Simulation summary

With PBEsol, we obtain for hexagonal diamond Si (+1% biaxial strain in the (0001) plane) a bulk modulus of 87 GPa. In experiments on unstrained Si (Fd-3m), the bulk modulus is 97.8 GPa.
With PBEsol, we obtain for rhombohedral Al2 Ta3 W3 (space group R32) a bulk modulus of 225 GPa.
Calculations on perovskite KTaO3 with PET-OMat-S (machine-learned potential) yield a bulk modulus of 185 GPa. Experimentally, it has a bulk modulus of 230 GPa.
With PBEsol, we obtain for rhombohedral KNbO3 (space group R3m) a bulk modulus of 134 GPa. In the lab, KNbO3 (Amm2) shows a bulk modulus of 142 GPa (high-pressure X-ray diffraction).
Calculations on A15 V3Sn with PBEsol yield a bulk modulus of 179 GPa.
Calculations on tetragonal C3 Hf1 Ti2 (space group I4/mmm) with SevenNet-l3i5 (machine-learned potential) yield a bulk modulus of 241 GPa.
Calculations on hexagonal Ag2 Ta1 Ti1 (space group P-6m2) with PBEsol yield a bulk modulus of 145 GPa.
Calculations on trigonal Al1 In2 P2 Sb1 (space group P3m1) with PET-OMAD-S (machine-learned potential) yield a bulk modulus of 59 GPa.
With LDA, we obtain for L12 LaPd3 (space group Pm-3m) a bulk modulus of 144 GPa.
With PET-OMAD-S (machine-learned potential), we obtain for orthorhombic Pd2 Ta1 (space group Immm) a bulk modulus of 216 GPa.
Calculations on tetragonal Mo2 Ta1 (space group I4/mmm) with PET-OMAD-S (machine-learned potential) yield a bulk modulus of 235 GPa.
With PBEsol, we obtain for tetragonal Ga1 N2 Y1 (space group P-4m2) (+1.5% biaxial strain in the (110) plane) a bulk modulus of 133 GPa.